amorphous indium gallium zinc oxide with an atomic ratio of In:Ga:Zn = 4:1:1, O atom (bonded to 4 In; 3.27 Å from the defect) at an O vacancy holding one H (charge +1; as H on metal; the missing O was bonded to 2 In and 1 Ga; nearest metals In at 2.0 Å, In at 2.2 Å, Ga at 2.9 Å, In at 3.3 Å and In at 3.9 Å) | LAK on r2SCAN geometries (remark: such values missed their lab check; a learned potential made the glass; includes a lasting rearrangement of the glass) | ¹⁷O quadrupolar coupling constant C_Q 2.40 MHz
gas-phase reaction Ga(OSiMe3)3 → Ga(OSiMe3)2 + OSiMe3 | r2SCAN-D4//PBE0-D3(BJ) (remark: not checked against measurements) | bond dissociation enthalpy (BDE) at 298 K 423.8 kJ/mol
metal-insulator-metal stack of monoclinic (010) HfO2 with (001) TiN electrodes and an additional oxygen dose of 3.7 × 10¹⁴ atoms/cm², N atom (bonded to 5 Ti at 2.08 to 2.19 Å; 2.9 Å from the defect's centre; in the electrode's outer plane) at F on N's site (in the electrode's outer plane) in a stack | r2SCAN ΔSCF (remark: atoms' shifts narrowly missed their lab check; one small model of the interface) | change in the same atom's N 1s binding energy on introducing the defect -0.17 eV
H-free amorphous silicon oxycarbide with 9 at.% C (Si42C10O64 model), one CH4 molecule, at one cell's bottleneck, in a ring of 8 Si, 2 C and 6 O atoms, centred 1.42 Å from the nearest atom of the undisturbed glass, closest contact H to O 2.03 Å | transition-state theory on r2SCAN+rVV10 (remark: not checked against measurements; the glass is a bond-switching model; may hold only below about 10^5 Pa; uncertain by an order of magnitude or more; a real film may be far more permeable) | log10 of that cell's dilute-gas permeability in mol/(m s Pa) at 25 °C -94.1
wurtzite CoO(0001) with 5.7 bridging OH per nm² (a model of native cobalt oxide), reaction O-H* + HfCp(OMe)3 → O-Hf(C5H5)(OMe)2* + MeOH (HfCp(OMe)3 = (cyclopentadienyl)trimethoxohafnium), 1.40 nm² cell, gas at 10 Pa | transition-state theory on optB88-vdW//r2SCAN+rVV10 (remark: r2SCAN+rVV10 missed its lab check on sticking probabilities; includes a rearrangement of the surface; this method nearly closes the oxide's gap) | Arrhenius activation energy at 250 °C, relative to the adsorbed state 0.39 eV | log10 of the rate constant from the adsorbed state in s⁻¹ at 250 °C 10.7
amorphous In-Ga oxide (In:Ga = 1:2), O atom (bonded to 1 In and 2 Ga; 3.06 Å from the defect) at an O vacancy (charge +2; the missing O was bonded to 1 In and 2 Ga; nearest metals Ga at 2.1 Å, In at 2.1 Å, Ga at 2.2 Å, Ga at 2.6 Å and Ga at 3.4 Å) | r2SCAN (remark: not checked against measurements; a learned potential made the glass; includes a lasting rearrangement of the glass; without the cell's charged background, about 0.2 eV higher per unit of positive charge; with the core hole its sign may differ) | initial-state chemical shift of the O 1s binding energy from its mean in the defect-free film 0.06 eV | initial-state O 1s core-level shift (CLS) from the same atom's binding energy in the pristine structure -0.03 eV
NiAl (Pm-3m), dissolved In, rich limits set by the pure elements or spontaneous vacancies, ignoring other compounds | r2SCAN (remark: this method missed its lab check; this route is in doubt) | equilibrium activation energy Q for diffusion via Ni vacancies in the Ni-rich limit, measured from its lowest-energy site 6.36 eV | equilibrium Ea for Al-vacancy-assisted diffusion from the ground-state site, Ni-rich 2.83 eV | equilibrium Ea for Ni-vacancy-assisted diffusion from the ground-state site, Al-rich 3.19 eV | equilibrium activation energy Q for diffusion via Al vacancies in the Al-rich limit, measured from its lowest-energy site 3.88 eV
reaction dmpd* + O* → CH3C(CH2)CHC(CH2)CH2* + OH* on Ru(10-15), dmpd: 2,4-dimethylpentadienyl | RPBE//rev-vdW-DF2 | Ea relative to separately adsorbed reactants 2.05 eV
α-Zr (P63/mmc) | r2SCAN | lattice constant a 3.245 Å | c-axis lattice parameter 5.154 Å; vs measured: a = 3.231, c = 5.148 Å
reaction Ta(N(CH3)2)(NH)* + H* → Ta(NH)* + HN(CH3)2* on N-terminated ε-TaN(10-11) | optB88-vdW//rev-vdW-DF2 (remark: the same calculation in rev-vdW-DF2 missed its lab check; the saddle is only one stage's, and another may be higher; DFT didn't follow the whole path) | Ea relative to separately adsorbed reactants 2.11 eV
gas-phase dissociation MoO(NMe2)2 → Mo(NMe2)2 + O | ωB97M-V//ωB97X-D3(BJ) (remark: not checked against measurements) | bond strength (BDE, 0 K) 6.72 eV
alpha-quartz SiO2 (P3221), silicon-site platinum (PtSi), net spin 2 μB at charge 0 and 1 μB at charge -1 | DD-r2SCAN (remark: such values missed their lab check) | spectral width of the emission at T = 0 K (e⁻ capture, initial q = 0) 0.56 eV | free-to-bound emission linewidth at 0 K (hole capture in charge state -1) 0.56 eV
CCCHCHCHCHCHO(ads) → CHCHCHCHCHCC(ads) + O(ads) on the Cu(111) surface | RPBE//rev-vdW-DF2 | activation barrier relative to the adsorbed reactant 1.32 eV
CoSi (P213), silicon-site magnesium (MgSi) | RPBE + defect scattering theory (remark: not checked against measurements; only the initial slope, as a whole at.% may add far less; may not be converged with the cell's size) | residual resistivity per atomic percent in the dilute limit 239 μΩ cm per at.%
amorphous Si3N4 with 4.3 NH2 and 4.3 NH per nm², reaction N-[C4H8O]* + HfCp2Me2 → N-Hf(C5H5)2Me* + [C4H8O]Me* (HfCp2Me2 = bis(cyclopentadienyl)dimethylhafnium) at a full inhibitor layer of butanal (bound by butanal → C4H8O*; 0.9 per nm²), 1.16 nm² cell, gas at 10 Pa | transition-state theory on HSE06-D3(BJ)//r2SCAN+rVV10 (remark: not checked against measurements; a structure isn't fully relaxed; from a constrained structure, not a true saddle; its edge-sharing tetrahedra may be unusually reactive; one patch of a glass that a learned potential made; the final products' energy is unknown; the slab has a lower form; with estimated vibrations) | log10 of the net rate per site in s⁻¹ at 150 °C, ignoring competing reactions -48.3 | log10 of the net rate per site in s⁻¹ at 250 °C, ignoring competing reactions -39.6 | log10 of the net rate per site in s⁻¹ at 350 °C, ignoring competing reactions -33.7
gas-phase dissociative ionization e⁻ + InH3(OMe2) → InH2(OMe2) + H⁺ + 2 e⁻ | B2GP-PLYP-D3(BJ)//ωB97X-D3(BJ) (remark: not checked against measurements) | minimum energy thermochemically required for the reaction at 0 K 16.63 eV